Computed values

Na3LiV2O6 in C2/c | PBE+U | lattice constant a: 5.296 Å | lattice constant b: 9.337 Å | lattice constant c: 10.68 Å | β of the conventional cell: 100.0 °
NiAs-type VP in P63/mmc | GGA-PBEsol | volume: 13.0 Å³ per atom; vs lab value: volume = 13.62 Å³/atom (diffraction)
aluminate sodalite Cd4Al6O12S, uniaxially strained by -2% along [111] | GGA-PBE (remark: doubtful) | hole mass (harmonic mean over directions): 5.715 m_e
Te2MoS9 in Cmmm | GGA-PBE | formation energy: 0.30 eV per atom
PbZnSSe in P3m1 | mBJ | hole mass (harmonic mean over directions): 0.605 m_e
Pb2ZnS2Se in P3m1 | PBE+U | calculated smallest direct gap: 0.756 eV
WS3 in P4/nmm, P = 6 GPa | r²SCAN | calculated band gap: 0.00 eV
Re2AgIn in P4/mmm | r²SCAN | formation energy: 0.86 eV per atom
InAlAsSb in R3m, +4.5% shear strain between [0001] and [11-20] | revPBE | calculated band gap: 0.00 eV
NbMoCo4 in F-43m, -2.4% (001) biaxial strain | GGA-PBE | density of states within about 0.2 eV of the Fermi level: 1.713 states/eV per atom
NaBiTe2 in I41/amd | GGA-PBE | electron effective mass: 0.06 electron masses
In2MoO6 in P-31m | HSE06@PBE | calculated smallest direct gap: 3.855 eV
ZnV2O6 in C2, P = 5 GPa | GGA-PBEsol | longest distance from Zn to its first shell of neighbours: 2.182 Å | change in volume: -21.50 %
MgTa2O6 in Cmmm | GGA-PBEsol | calculated smallest direct gap: 2.489 eV; vs lab value: MgTa2O6 (P42/mnm): band gap = 4.28 eV (absorption edge in optical transmission)
CdIn2SnO6 in P-6m2 | PBE+D3(BJ) | formation energy: -1.36 eV per atom
rock-salt PbSe | r²SCAN | calculated smallest direct gap: 0.672 eV; vs lab value: smallest direct gap = 0.29 eV (rocksalt, 300 K, direct)
Co4NiSn10 in I4/mmm | r²SCAN | density of states within about 0.4 eV of the Fermi level: 0.412 states/eV per atom
ZrBrCl in P4/nmm, fixed TiBrCl cell | GGA-PBE | mean distance to the nearest neighbour: 2.774 Å | mean distance from the Zr site to its 8 nearest neighbours: 2.806 Å
Hf2AlB2 in Cmmm | SevenNet-l3i5 (machine-learned potential) | shear modulus (Hill average): 91.34 GPa | Young's modulus (Hill average): 236.2 GPa | Poisson's ratio (Hill average): 0.293 | longitudinal speed of sound in a polycrystal: 5.554 km/s | transverse speed of sound in a polycrystal: 3.005 km/s | elastic Debye temperature: 421.2 K
Ga3AlSb4 in P-4m2 | PET-OMAD-S (machine-learned potential) | volume: 28.7 Å³ per atom
FeNiB in Ima2, [010] axis strained by +2.4%, remaining dimensions unchanged | GGA-PBEsol | mean distance to the nearest neighbour: 2.118 Å | shortest distance from Fe to its first shell of neighbours: 2.137 Å | longest distance from Fe to its first shell of neighbours: 2.710 Å
FePtNi2 in Pmmm, +0.8% (001) biaxial strain | GGA-PBEsol | density of states within about 0.2 eV of the Fermi level: 1.123 states/eV per atom | mean Fermi velocity: 2.560 10⁵ m/s | spin polarisation near the Fermi level: -57.06 % | largest spin moment on one atom: 2.834 μB | energy relative to the unstrained cell: 1.713 meV/atom | mean in-plane stress, positive in tension: 2.730 GPa
Cs4Au6S5 in P31m, [11-20] axis strained by -1.5%, remaining dimensions unchanged | HSE06@PBE | calculated smallest direct gap: 3.143 eV
In2GaSb2As in Cm | GGA-PBE (remark: doubtful) | elastic Debye temperature: 219.1 K